DFT results

crystal  space group  case  theory  result  observed
RuC2O2Cl2  C2/c  -  r2SCAN  formation energy from the elements -0.92 eV atom⁻¹  -
AlMg2AgTe4  I-42m  -  r2SCAN with spin-orbit coupling  overall proportion of VBM spin polarization along one axis from r2SCAN 50 %; spin splitting at the bottom of the conduction band with the r2SCAN meta-GGA 0.000 meV; linear spin-splitting coefficient at the conduction band minimum (r2SCAN) 0.02 eV Å; Rashba character of the spin texture around the conduction band minimum in r²SCAN 0.00 %; valley splitting Δv of the valence band edge at the r²SCAN level 0.000 meV  -
BiMgK  P4/nmm  temperature: 300  r2SCAN  κL along c at 300 K (r2SCAN-BTE) 1.03 W/m·K  thermal conductivity = 0.929 W/(m K) (single crystal, along c, 300 K, steady-state heater and sink)
ZnMg3Te4  P-43m  -  HSE06  calculated VBM–CBM gap 2.82 eV  -
VBa4N4  P-1  -  r2SCAN  calculated VBM–CBM gap 0.17 eV  -
NbTaSi  Pnma  -  r2SCAN  formation energy from the elements -0.64 eV atom⁻¹  -
Al2Ga4O9  C2/m  -  HSE06  HSE06 minimum same-k energy spacing from the lowest conduction band to the next near the conduction band minimum (up to 5 eV) 2.69 eV  -
VCr2MnCa2O8  Pc  -  r2SCAN+U  ρ_calc 4.75 g/cc; ΔE vs. competing phases 36 meV atom⁻¹  -
LaThCN  P4/nmm  -  r2SCAN  G 70 GPa; Young's modulus of elasticity 178 GPa  -
AlLaLi2Te4  I-42m  -  HSE06  calculated Eg (direct) 1.68 eV; bandgap calculated with spin–orbit coupling (SOC) 1.59 eV  -
Ti7Pt8InSi8  F-43m  -  r2SCAN  formation energy from the elements -0.94 eV atom⁻¹  -
Na18MnV5Cl36  P-1  -  HSE06  formation energy from the elements -1.80 eV atom⁻¹  -
GaGe2As  Pmn2_1  -  r2SCAN  ρ_calc 5.26 g/cc; ΔE vs. competing phases 37 meV atom⁻¹; cohesive energy (E_coh) 3.56 eV atom⁻¹  -
Pt8Ni13Si2B6  Fm-3m  -  r2SCAN  ρ_calc 12.60 g/cc; ΔE vs. competing phases 64 meV atom⁻¹; cohesive energy (E_coh) 5.56 eV atom⁻¹; density of states at the Fermi energy 0.58 per eV per atom  -
Co2Nd2KSi2  P4/nmm  -  r2SCAN+rVV10  mean atomic volume 25.4 Å³/atom  -
Zr2Sc2N3 (201) surface  C2/m  -  r2SCAN  workfunction 3.23 eV  -
Sc2PbS4  Pnma  -  r2SCAN  bulk modulus B 74 GPa  -
MnTh3Si5  P6/mmm  -  r2SCAN  ρ_calc 8.01 g/cc; ΔE vs. competing phases 2 meV atom⁻¹; cohesive energy (E_coh) 5.60 eV atom⁻¹; density of states at the Fermi energy 0.39 per eV per atom  -
Cu2IrLa4Si3HI  R3m  -  r2SCAN  net spin moment 0.03 Bohr magnetons per atom  -
Na2H3IO6  R3  -  r2SCAN+rVV10  ρ_calc 3.65 g/cc; ΔE vs. competing phases -21 meV atom⁻¹; cohesive energy (E_coh) 3.44 eV atom⁻¹  -
TiSi5O12  C2  interstitial H  r2SCAN, against HSE06's band edges  donor ionization energy 1.85 eV; min(ET − EV, EC − ET) for the deepest defect level 1.85 eV; acceptor ionisation energy (EA − EV) 4.89 eV; formation energy of interstitial H⁺ with the Fermi level at the valence band maximum (H2 gas reference) -2.41 eV  -
W3TiC4 (10-14) surface  R-3m  -  r2SCAN  workfunction 4.22 eV  -
CsH3SSe  Cm  -  HSE06  mean atomic volume 27.5 Å³/atom  -
BeMgSi2P4  I-4  -  LAK  mean atomic volume 19.0 Å³/atom  -